DFT results

We ran r²SCAN+rVV10 on MnFeTe4 (P2/m) and found that its cell volume per atom is 25.4 Å^3/atom.
When Ir2Zn2Ga (P4/mbm) is calculated with DFT (r2SCAN), the cell volume per atom is 15.3 Å^3/atom.
When tetragonal Zr2NbGa (#123) is calculated with DFT (r2SCAN), the cell volume per atom is 19.6 Å^3/atom.
When monoclinic C19H13Br2N3O2 (#15) is calculated with r²SCAN+rVV10, the cell volume per atom is 11.2 Å^3/atom.
When orthorhombic Zr4NiRu3 (#47) is calculated with DFT (r2SCAN), the cell volume per atom is 17.1 Å^3/atom.
When RhF3 (C2/c) is calculated with DFT (r2SCAN), the cell volume per atom is 13.3 Å^3/atom. Experiment gives RhF3 (R-3c) a volume of 11.64 Å³/atom (diffraction).
We ran r²SCAN+rVV10 on rhombohedral K4ScPu3Te8 (#166) and found that its cell volume per atom is 35.4 Å^3/atom.
When hexagonal V5Ge3B (#193) is calculated with DFT (r2SCAN), the cell volume per atom is 12.7 Å^3/atom.
When rhombohedral Pd4Ga3Al (#146) is calculated with DFT (r2SCAN), the cell volume per atom is 14.6 Å^3/atom.
When tetragonal Y2ScAlN (#123) is calculated with DFT (r2SCAN), the cell volume per atom is 20.2 Å^3/atom.
We ran DFT (r2SCAN) on Ca5Ag2Si2 (Cmce) and found that its cell volume per atom is 26.6 Å^3/atom.
When hexagonal PuAl3 is calculated with DFT (r2SCAN), the cell volume per atom is 19.2 Å^3/atom.
We ran DFT (r2SCAN) on cubic PdPtCuGe (#216) and found that its cell volume per atom is 14.0 Å^3/atom.
When orthorhombic W3Cr3B4 (#38) is calculated with DFT (r2SCAN), the cell volume per atom is 10.2 Å^3/atom.
When triclinic Li6Pu2O7 (#2) is calculated with r²SCAN+U, the cell volume per atom is 12.2 Å^3/atom.
When orthorhombic Ac2In(SH)S4 (#36) is calculated with DFT (r2SCAN), the cell volume per atom is 23.7 Å^3/atom.
We ran DFT (r2SCAN) on orthorhombic KCuZrSe3 (#63) and found that its cell volume per atom is 24.3 Å^3/atom.
When orthorhombic SrPtGa (#62) is calculated with DFT (r2SCAN), the cell volume per atom is 21.9 Å^3/atom.
When tetragonal Ba2Au4ZnSi3 (#115) is calculated with DFT (r2SCAN), the cell volume per atom is 21.5 Å^3/atom.
When monoclinic Pb2MnSbO8 (#12) is calculated with DFT (r2SCAN), the cell volume per atom is 12.5 Å^3/atom.
We ran DFT (r2SCAN) on Ca5Au6Ga4 (Cm) and found that its cell volume per atom is 21.6 Å^3/atom.
When Fr3OsF7 (P4/mbm) is calculated with DFT (r2SCAN), the cell volume per atom is 21.9 Å^3/atom.
When orthorhombic HfIrGa2 (#63) is calculated with DFT (r2SCAN), the cell volume per atom is 16.4 Å^3/atom.
When monoclinic Hf2MnGe2 (#12) is calculated with DFT (r2SCAN), the cell volume per atom is 17.2 Å^3/atom.
We ran r²SCAN+rVV10 on AgC6F5 (Cmcm) and found that its cell volume per atom is 12.6 Å^3/atom. Experimentally, it has a volume of 13.15 Å³/atom (173 K, diffraction).
When RbCoHfS3 (P21/m) is calculated with DFT (r2SCAN), the cell volume per atom is 23.2 Å^3/atom.
When tetragonal TiFeCoZn (#115) is calculated with DFT (r2SCAN), the cell volume per atom is 12.7 Å^3/atom.
When monoclinic Ca2LaYSe4 (#10) is calculated with r²SCAN+rVV10, the cell volume per atom is 25.7 Å^3/atom.
When monoclinic NbWMo4 (#12) is calculated with DFT (r2SCAN), the cell volume per atom is 16.0 Å^3/atom.
We ran DFT (r2SCAN) on orthorhombic NiTiS2 (#62) and found that its cell volume per atom is 15.3 Å^3/atom.
We ran DFT (r2SCAN) on tetragonal BaLa4Mg5 (#123) and found that its cell volume per atom is 33.4 Å^3/atom.
We ran DFT (r2SCAN) on orthorhombic Ca2NiC4 (#72) and found that its cell volume per atom is 14.0 Å^3/atom.